DFT results

Within vdW-DF-cx, beta-Cs$_{2}$SO$_{4}$ is found to have a calculated smallest valence-to-conduction band separation at the same k-point of 5.50 eV. Within BLYP, Ba$_{4}$B$_{11}$O$_{20}$F (No. 36) is found to have a heat of formation of -2.8 eV/atom. In the lab, Li2In2SiSe6 (Cc) shows a = 12.621, b = 7.379, c = 12.58 Å (single crystal, 296 K, single-crystal diffraction, on the paper's own axes). Li2In2SiSe6 (Cc) was studied in vdW-DF3-opt2, where its a equals 12.686 angstrom, its cell parameter along the b axis equals 7.337 angstrom, its c-axis lattice parameter equals 12.643 angstrom and its beta equals 110.15 deg. ScCo$_{2}$ (No. 227) was studied in r2SCAN+rVV10, where its cohesive energy equals 5.01 eV/atom. Within optB88-vdW, C14 HfMn$_{2}$ is found to have a spin magnetic moment μ$_{S}$ on the hafnium atom of 0.09 Bohr magnetons and a spin magnetic moment μ$_{S}$ on the manganese atom of 1.03 Bohr magnetons. RuO2 (Pa-3) was studied in HSE06+D3, where its spin magnetic moment μ$_{S}$ on the ruthenium atom equals 1.05 Bohr magnetons. Measurements on Cu3SbSe3 (Pnma) find an optical gap of 0.95 eV (roughly, from a Tauc plot for an indirect gap, at room temperature, by optical absorption, on a powder). Cu$_{3}$SbSe$_{3}$ (No. 62) was studied in revPBE, where its calculated bandgap equals 0.6 eV. Within revTPSS, H$_{3}$PO$_{4}$ (No. 14) (remark: it relaxed far from the starting structure) is found to have a calculated bandgap of 6.3 eV. Measurements on Ba2YCu3O7 (Pmmm) find a = 3.819, b = 3.883, c = 11.669 Å (295 K, on the paper's own axes). YBCO (Ba2YCu3O7) was studied in vdW-DF2, where its a equals 3.888 angstrom, its cell parameter along the b axis equals 4.018 angstrom and its c-axis lattice parameter equals 12.108 angstrom. When SmCrO3 (Pnma) is measured, a = 3.812 Å (perovskite, cubic or pseudocubic cell, on the paper's own axes). Within vdW-DF-cx, SmCrO$_{3}$ (No. 62) is found to have an a of 5.509 angstrom, a cell parameter along the b axis of 7.599 angstrom and a c-axis lattice parameter of 5.310 angstrom. Experimentally, SnTe (Fm-3m) has a band gap of 0.3 eV (rock-salt, 0 K, direct). Within r2SCAN0, NaCl-type SnTe is found to have a calculated bandgap of 0.8 eV. In experiments on Li2O (Fm-3m), the C44 is 67 GPa. Within DFT (PBE), antifluorite Li$_{2}$O is found to have an elastic stiffness constant C$_{33}$ of 202 GPa, an elastic stiffness constant C$_{44}$ of 55.2 GPa and an elastic stiffness constant C$_{66}$ of 55.2 GPa.